Calculated properties

| compound | symmetry | system | theory | remark | result | experiment |
|---|---|---|---|---|---|---|
| cadmium zinc telluride CdZnTe2 | I-42d, No. 122 | - | r²SCAN | - | calculated energy gap 1.39 eV | - |
| Sr5B4TeO14 | P4/mnc, No. 128 | - | r²SCAN | - | ε∞ (r2SCAN) 3.09 | - |
| Mg8HgCd3Zn4S16 | I-4m2, No. 119 | - | r2SCANh | - | average volume per atom 22.4 Å³/atom | - |
| V3MoO6 | R3 | neutral O vacancy | r2SCAN+U | - | total magnetic moment change ΔM upon vacancy formation 0.00 μ_B | - |
| niobium osmium silicide Nb36OsSi23 | Pmm2, No. 25 | - | r²SCAN | - | B0 204 GPa | - |
| nickel indium antimonide Ni4InSb | Cmcm, No. 63 | (010) slab | PET-MAD, on structures that it relaxed and DFT didn't | on (010), nearest to Ni | energy barrier for dissociating gaseous H2 on the surface from a machine learning force field (MLFF), with structures optimised by the same model 0.37 eV; transition-state energy for H2 dissociation (MLIP energies and geometries) 0.37 eV | - |
| CsCl-type RhIn | Pm-3m | (211) surface | r²SCAN | - | specific surface energy 1.36 J/m² | - |
| Rb3PdNb4(PO4)8 | P1 | - | HSE | - | average volume per atom 16.4 Å³/atom | - |
| ZrWMo | Imma | (103) surface | r²SCAN | - | specific surface energy 2.90 J/m² | - |
| thulium cobalt carbide TmCoC2 | Amm2, No. 38 | (100) slab | r²SCAN | on (100), nearest to Co and Tm | r2SCAN NH3* dissociation barrier 0.57 eV; r²SCAN co-adsorption energy of adjacent NH3 fragments -1.71 eV; NH3 dissociation TS energy (r2SCAN) -0.564 eV | - |
| cesium yttrium molybdenum oxide CsYMo2O8 | P2/c, No. 13 | (100) slab | r²SCAN | may be polar | specific surface energy 1.15 J/m² | - |
| Zn5Te4S | Imm2, No. 44 | - | r2SCANh | - | net magnetization 0.00 μB per atom | - |
| strontium niobium vanadium nitride Sr32NbV7N32 | P1, No. 1 | - | r²SCAN | - | B0 68 GPa | - |
| BiO(NO3) | Aem2, No. 39 | - | r2SCAN+D4 | - | B0 35 GPa | - |
| La3RhIr | C2/m | - | r²SCAN | - | mass density 7.88 g/cc; energy relative to competing phases 21 meV atom⁻¹; cohesion energy 5.59 eV per atom; Fermi-level density of states 0.62 per eV per atom | - |
| Ag2Ga2SeS3 | C2 | - | r²SCAN | - | average volume per atom 22.3 Å³/atom | - |
| copper aluminum rhodium oxide Cu8Al7RhO16 | R-3m, No. 166 | - | B3LYP | - | mass density 5.25 g/cc; energy relative to competing phases 4 meV atom⁻¹ | - |
| Mo16FeNi31 intermetallic | Fmm2, No. 42 | - | GGA-PBEsol | - | average volume per atom 11.9 Å³/atom | - |
| NiGe(BO3)2 | R-3 | (10-14) surface | r²SCAN | - | specific surface energy 0.97 J/m² | - |
| RbHoTe2 | R-3m | - | r2SCAN+rVV10 | - | average volume per atom 36.5 Å³/atom | - |
| magnesium zinc selenide MgZn2Se3 | Cc, No. 9 | (101) slab | r2SCAN+rVV10 | - | specific surface energy 0.58 J/m² | - |
| Sr9Ge5 | P63/m | - | r²SCAN | - | net magnetization 0.00 μB per atom | - |
| cubic GeTe | Fm-3m, No. 225 | - | r2SCAN+rVV10 | with spin-orbit coupling | energy relative to competing phases 52 meV atom⁻¹ | - |
| LuMn6Sn6 intermetallic | P6/mmm, No. 191 | - | r²SCAN | - | B0 65 GPa | - |
| mullite-type Bi2Ga4O9 | - | - | GGA-PBEsol | - | B0 94 GPa | bulk modulus 102 GPa (synchrotron powder XRD in diamond anvil cell) |
| ZnGa2GeN4 | Pmn2_1, No. 31 | - | HSE | - | calculated min. direct gap 3.24 eV; calculated Eg^SOC 3.24 eV; mass density 6.09 g/cc; energy relative to competing phases -1 meV atom⁻¹ | ZnGa2GeN4 (alloy, P63mc): band gap 3.02 eV |
| titanium nitride Ti4N5 | I4/m, No. 87 | - | GGA-PBEsol | - | modulus of elasticity in shear 174 GPa; Young's modulus E 423 GPa | - |
| PtTl2 intermetallic | I4/mcm, No. 140 | - | r2SCAN+rVV10 | - | calculated energy gap 0.00 eV | band gap 0 eV (C16, a metal, no gap) |
| Ba3ZnO4 | R-3c | (11-20) surface | r²SCAN | - | specific surface energy 0.75 J/m² | - |
| palladium tin antimonide Pd6SnSb | P4/mmm, No. 123 | nitrogen in an interstitial position (N_i) | r²SCAN | - | N binding energy (one added atom) -3.05 eV; relaxation volume of one N interstitial 14.4 Å^3; change in total magnetic moment of the cell on adding one N atom 0.00 μ_B | - |
| Sc2RhGa intermetallic | Fm-3m, No. 225 | - | r²SCAN | - | net magnetization 0.00 μB per atom | - |
| Zn4Te3Se | I-42m, No. 121 | - | HSE | - | calculated energy gap 2.22 eV | - |